Simulation summary

HSE06@PBE predicts that spinel zinc gallate [Fd-3m] has a calculated band gap of 4.30 eV.

HSE06 gives thallium bismuth telluride [R-3m] a calculated band gap of 0.29 eV.

HSE06@PBE gives vacancy-ordered double perovskite rubidium hexabromostannate a calculated band gap of 2.30 eV.

PBEsol predicts that PbFCl-type PbFBr (keeping the PbFCl lattice) has a calculated band gap of 2.47 eV.

Experiment gives Cu2O (Pn-3m) a band gap of 2.0 eV (bulk). HSE06 gives Cu2O [Pn-3m] a calculated band gap of 1.76 eV.

In the lab, Ga0.5In0.5N (alloy, wurtzite, P63mc) shows a band gap of 1.75 eV (film, 295 K, optical absorption). PBEsol gives ordered Ga0.5In0.5N [I-42d] a calculated band gap of 0.42 eV.

HSE06@PBE gives BeSO4 [I-4] (+2.4% biaxial strain in the (001) plane, other dimensions held) a calculated band gap of 8.89 eV.

LDA gives Heusler AuAgZn2 a calculated band gap of 0.00 eV.

r2SCAN0 predicts that PbTiO3 [P4mm] has a calculated band gap of 3.92 eV.

GLLB-SC predicts that calcium selenate [I41/a] has a calculated band gap of 6.23 eV.

In the lab, unstrained CdAs2 (I4122) shows a band gap of 1.0 eV (298 K). B3LYP predicts that cadmium diarsenide [I4122] (under biaxial strain of -2.4% in the (001) plane) (remark: doubtful: the step to a band edge, which was taken from another method's bands, may not hold here) has a calculated band gap of 1.06 eV.

In experiments on NaYS2 (R-3m), the band gap is 4.01 eV (doped, band edge in photoluminescence excitation). HSE06 gives sodium yttrium sulfide [R-3m] (keeping the NaInS2 lattice) a calculated band gap of 2.88 eV.

optB88-vdW gives ScAl2N3 [I-4m2] (-1.5% uniaxial strain along [110]) a calculated band gap of 2.51 eV.

LDA (VWN) predicts that HfSiC2 [P-4m2] (under biaxial strain of +0.75% in the (001) plane) has a calculated band gap of 0.00 eV.

As measured, BAs (F-43m) has a band gap of 1.8 eV (approximate value). HSE06+D3(BJ) gives zinc-blende boron arsenide a calculated band gap of 1.85 eV.

Experimentally, unstrained Ti (hexagonal) has a band gap of 0 eV (a metal, no gap). r2SCAN predicts that ω-titanium (+2.25% [11-20]/[0001] shear strain) has a calculated band gap of 0.00 eV.

GFN1-xTB (tight binding) gives diamond-cubic Ge [Fd-3m] (at 4.5 GPa) a calculated band gap of 0.00 eV.

As measured, unstrained C (graphite, P63/mmc) has a band gap of 0.0 eV (0 K). HSE03 predicts that graphite (C) [P63/mmc] (+1% biaxial strain in the (0001) plane) has a calculated band gap of 0.00 eV.

Measurements on unstrained AlN (wurtzite, P63mc) find a band gap of 6.2 eV (300 K, direct). GW (G0W0@PBEsol) gives wurtzite AlN [P63mc] (+1% biaxial strain in the (0001) plane) a calculated band gap of 5.73 eV.

In experiments on Cs2O (R-3m), the band gap is 2.0 eV. LDA predicts that anti-CdCl2-type caesium oxide has a calculated band gap of 1.33 eV.

HSE06@PBE gives AlBP2 [P3m1] (under biaxial strain of +0.5% in the (11-20) plane) a calculated band gap of 1.03 eV.

Measurements on unstrained Sr3NSb (Pm-3m) find a band gap of 1.15 eV (powder, diffuse reflectance). mBJ predicts that antiperovskite Sr3NSb [Pm-3m] (+1.6% biaxial strain in the (111) plane) has a calculated band gap of 0.79 eV.

Experimentally, unstrained NaCl (rock-salt, Fm-3m) has a band gap of 8.5 eV (approximate). LDA predicts that sodium chloride (under biaxial strain of +1.5% in the (001) plane) has a calculated band gap of 5.05 eV.

Experiment gives unstrained Mg2Si (antifluorite, Fm-3m) a band gap of 0.77 eV (0 K). PBEsol predicts that antifluorite magnesium silicide ((110) in-plane biaxial strain of +1%, no out-of-plane cell relaxation) (remark: doubtful: the gap is so narrow that the bands may be crossed or inverted) has a calculated band gap of 0.09 eV.